r²SCAN gives CaEu2Zn (space group P4/mmm) a calculated electronic band gap of 0.00 eV.

r2SCAN+U gives V7CrMg32O40 (space group P4/m) (remark: the magnetic order is undecided) a net spin moment of 0.01 μ_B/atom.

r²SCAN predicts that Ag4Hg4V3O16As (space group Pm) has a formation energy from the elements of -1.29 eV atom⁻¹.

r²SCAN predicts that Pd8Ir2Co5 (space group P-1) has a calculated electronic band gap of 0.00 eV.

r²SCAN gives the (110) surface of PtIrO4 (space group Cmmm) an E_vac − E_F of 6.76 eV.

r²SCAN gives W3ZnC2N2 (space group P63/mmc) an average volume per atom of 10.1 Å3/atom.

r²SCAN predicts that Mg3Ga2W4O18 (space group P321) (no spin) has a calculated minimum direct band gap of 3.34 eV.

r2SCAN+rVV10 predicts that TiInCuS3 (space group Cmcm) has an average volume per atom of 18.7 Å3/atom.

r²SCAN gives the (012) face of TaAcO4 (space group P2_1/c) a surface energy per unit area of 0.95 J/m^2.

HSE06 gives rhodium germanide (RhGe) (space group P2_1/c) a calculated electronic band gap of 0.00 eV. When RhGe (P213) is measured, the band gap is 0 eV (metallic, no gap).

r2SCAN+rVV10 predicts that Ag6BiO11C (space group R3m) has a ρ_calc of 7.02 g/cm^3, an energy relative to the most stable decomposition products of 31 meV/atom, an E_coh of 3.72 eV atom⁻¹ and a DOS(E_F) of 0.50 per eV per atom.

r²SCAN predicts that the (010) face of AgLuI4 (space group P2/c) has a surface energy per unit area of 0.06 J/m^2.

r²SCAN gives a neutral Mn-site vacancy in Co5Mn2Si12 (space group P4/mmm) a ΔM_tot per vacancy of 0.00 Bohr magnetons.

r2SCAN+U+rVV10 gives Cu3TlO4 (space group P4/mmm) a net spin moment of 0.00 μ_B/atom.

r2SCAN+U predicts that tungsten pentoxide (W2O5) (space group P2/m) has an incompressibility of 213 GPa.

HSE06 gives Zr2Ba3Se2S5 (space group P4_2/mnm) a calculated electronic band gap of 1.40 eV.

r²SCAN gives the (111) face of AlGaZnHf (space group Pmmm) an E_vac − E_F of 4.52 eV.

r²SCAN gives RuAc5S4 (space group C2/m) a shear modulus of elasticity of 33 GPa and a Young's modulus (Y) of 84 GPa.

r²SCAN predicts that PrLuO2I2 (space group P4mm) has a formation energy from the elements of -2.89 eV atom⁻¹.

r2SCAN+U gives W7PoO24 (space group P-1) a formation energy from the elements of -1.98 eV atom⁻¹.

r²SCAN gives Ga11Cs27Te10 (space group P3) a ρ_calc of 4.07 g/cm^3, an energy relative to the most stable decomposition products of 24 meV/atom and an E_coh of 2.34 eV atom⁻¹.

r²SCAN predicts that GaPt3Si5 (space group P-1) has a net spin moment of 0.00 μ_B/atom.

r²SCAN predicts that Cd4SeS3 (space group Pmn2_1) has a formation energy from the elements of -0.80 eV atom⁻¹.

r²SCAN predicts that HfV2N3 (space group P2/c) has a maximum atomic magnetic moment μ_max of 1.43 Bohr magnetons, a magnetisation μ_0M of 0.00 T and an E(lowest non-FM order) − E(FM) of -249 meV per magnetic atom.